How well do first-principles methods describe U2N2Te (I4/mmm)?

Lattice constant c. Calculations give 12.37 Å with PBEsol. Experiment gives 12.561 Å and 12.58 Å (diffraction).

Lattice constant a. Calculations give 3.829 Å with PBEsol. In the lab it is 3.963 Å ((Na,Bi)2O2Cl type).

Density. Calculations give 11.57 g/cm³ with PBEsol, 10.99 g/cm³ with PBE, 10.76 g/cm³ with r2SCAN and 10.96 g/cm³ with r²SCAN+rVV10. Experiment gives 10.64 g/cm³ ((Na0.25Bi0.75)2O2Cl type, X-ray density).

Volume. Calculations give 18.65 Å³/atom with MACE-MPA-0 (machine-learned potential), 19.09 Å³/atom with PBE, 19.49 Å³/atom with r2SCAN, 17.71 Å³/atom with LDA, 17.51 Å³/atom with PBEsol+D3(BJ)-ATM, 19.02 Å³/atom with PET-OMat-S (machine-learned potential), 18.95 Å³/atom with SevenNet-l3i5 (machine-learned potential), 18.13 Å³/atom with PBEsol and 19.14 Å³/atom with r²SCAN+rVV10. Experiment gives 19.80 Å³/atom (diffraction).